Calculated properties

1. Ge5S2Se2Te (R3m), (11-20)-oriented surface, 5.9 Å film: HSE06 surface formation energy 0.28 J m⁻²
2. 1T-TiS2 (P-3m1), As substituting for Ti, 1 in 9: rVV10 density of electronic states g(E) within roughly 0.4 eV on either side of the Fermi level 0.275 states/eV per atom
3. AgAuO4Sr2 (C2/m), substitutional calcium on the strontium site (CaSr), 1 in 6: PBEsol substitutional energy -0.16 eV
4. monoclinic O4WZn: HISS calculated largest spacing between adjacent energy levels near the Fermi level 5.337 eV, calculated occupied-unoccupied gap 5.337 eV
5. KCuSe (P63/mmc): PET-OMAD-S (machine-learned potential) V/N 23.4 Å³/atom [experiment: volume = 24.06 Å³/atom (diffraction)]
6. Al4CuRh5 (P4/mmm), neutral aluminum-on-copper antisite (AlCu), 40-atom cell: r2SCAN average outward displacement of the defect's nearest neighbors 0.000 Å, maximum displacement of a host atom from its unrelaxed position 0.034 Å
7. AsYZr (P4/nmm): HSE06 (remark: doubtful: it includes the strain energy of another functional's geometry) formation energy -1.15 eV/atom
8. SnF3 (C2/c), O substituting for F (site 1 of 3), 1 in 36: HSE06 calculated occupied-unoccupied gap 1.391 eV, net spin magnetisation per cell 1 μ_B, maximum site-projected spin moment 0.444 μ_B
9. VPt4 (I4/m), (110) surface, 4.3 Å film: PBEsol surface formation energy 2.60 J m⁻²
10. D03 AlCu3, substitutional titanium on the aluminum site (TiAl), 1 in 8: PET-MAD-S 1.6 (machine-learned potential) substitutional energy 0.99 eV
11. Fr4Pd2SbAs (Amm2): r2SCAN-L (remark: doubtful: it includes the strain energy of another functional's geometry) enthalpy of mixing ΔH_mix from the Amm2 end members Fr2PdAs and Fr2PdSb 15.43 meV atom⁻¹
12. Al3Pt5 (Pbam), substitutional arsenic on the aluminum site (AsAl) (next to 2 Al and 10 Pt), 1 in 12: PBEsol substitutional energy 2.78 eV
13. Hf11O3W (P1), close pair: PBEsol closest separation of the W atom pair 3.420 Å
14. C6Hf4NbTi (P3m1), neutral vacant carbon site (VC) (site 4 of 6), 48-atom cell: HSE06 density of electronic states g(E) within roughly 0.4 eV on either side of the Fermi level 0.163 states/eV per atom
15. V8AlGa3 (Immm): PET-MAD-S 1.6 (machine-learned potential) V/N 13.8 Å³/atom
16. AlAuBr3Cl (P1): rVV10 V/N 30.8 Å³/atom